MgLaPt in P4/nmm; r2SCAN; lattice parameter a 4.254 Å; c-axis length 7.817 Å
orthorhombic ZnGeN2 in Pna2_1; HSE06; lattice parameter a 5.452 Å; lattice parameter b 6.436 Å; c-axis length 5.184 Å; vs experimental value: a = 5.454, b = 6.441, c = 5.194 Å (diffraction, on the paper's own axes)
ZnSnAsSb in I2_12_12_1, tin-site indium, substituted fraction x = 1/8; r2SCAN; lattice parameter a 6.064 Å; lattice parameter b 6.064 Å; c-axis length 12.29 Å; average of the 4 shortest interatomic distances from the doping site 2.731 Å; volumetric strain based on volume per atom -0.431 %
RbAu2AsS4 in I222, arsenic-site silicon, substituted fraction x = 1/4; r2SCAN; lattice parameter a 6.312 Å; lattice parameter b 7.790 Å; c-axis length 8.657 Å; average of the 4 shortest interatomic distances from the doping site 2.151 Å; volumetric strain based on volume per atom -3.514 %
Cu2HgO4 in I41/amd; r2SCAN; lattice parameter a 5.452 Å; c-axis length 11.73 Å
TiSiO4 in F-43m, Nb substituting for Ti, 1 in 4; r2SCAN; lattice parameter a 7.960 Å; average of the 4 shortest interatomic distances from the doping site 1.884 Å; volumetric strain based on volume per atom 2.421 %
hcp Al; r2SCAN; lattice parameter a 2.825 Å; c-axis length 4.640 Å; crystal density 2.795 g/cm3; mean nearest-neighbor separation 2.825 Å; minimum nearest-neighbour distance 2.825 Å; vs experimental value: Al (cubic, Fm-3m): density 2.7 g/cm³ (293 K)
Co3Cu3Te8 in R-3m; r2SCAN; lattice parameter a 7.567 Å; c-axis length 19.00 Å
wolframite NiWO4, nickel-site platinum, substituted fraction x = 1/4; PBEsol; lattice parameter a 4.553 Å; lattice parameter b 5.636 Å; c-axis length 4.968 Å; average of the 6 shortest interatomic distances from the doping site 2.046 Å; volumetric strain based on volume per atom 1.920 %
Sr5Ge3 in I4/mcm, Ga substituting for Ge (8-fold site), 1 in 12; r2SCAN; lattice parameter a 8.152 Å; c-axis length 15.94 Å; average of the 8 shortest interatomic distances from the doping site 3.511 Å; volumetric strain based on volume per atom 0.706 %
SrLaNiO4 in I4mm, Cd substituting for Ni, 1 in 5; r2SCAN; lattice parameter a 3.875 Å; c-axis length 12.42 Å; average of the 6 shortest interatomic distances from the doping site 2.149 Å; volumetric strain based on volume per atom 3.177 %
Ca2Zn4Ga3Al in P-4m2, zinc-site lithium (site 2 of 3), substituted fraction x = 1/16; PBEsol; lattice parameter a 4.086 Å; c-axis length 11.06 Å; average of the 4 shortest interatomic distances from the doping site 2.559 Å; volumetric strain based on volume per atom 0.407 %
AsOF in Pna21; r2SCAN+D3(BJ); lattice parameter a 5.961 Å; lattice parameter b 7.775 Å; c-axis length 4.326 Å
Sb2STe2 in Pm; HSE06+D3; lattice parameter a 7.377 Å; lattice parameter b 4.138 Å; c-axis length 10.30 Å; crystal density 5.744 g/cm3; mean nearest-neighbor separation 2.732 Å; β angle of the conventional unit cell 102.7 °
Y4CS3 in I4/mmm, sulfur-site iodine (site 1 of 2), substituted fraction x = 1/12; r2SCAN; lattice parameter a 5.495 Å; c-axis length 10.96 Å; average of the 6 shortest interatomic distances from the doping site 3.005 Å; volumetric strain based on volume per atom 2.443 %
Bi2SSe2 in C2/m; r2SCAN; lattice parameter a 7.147 Å; lattice parameter b 12.60 Å; c-axis length 4.075 Å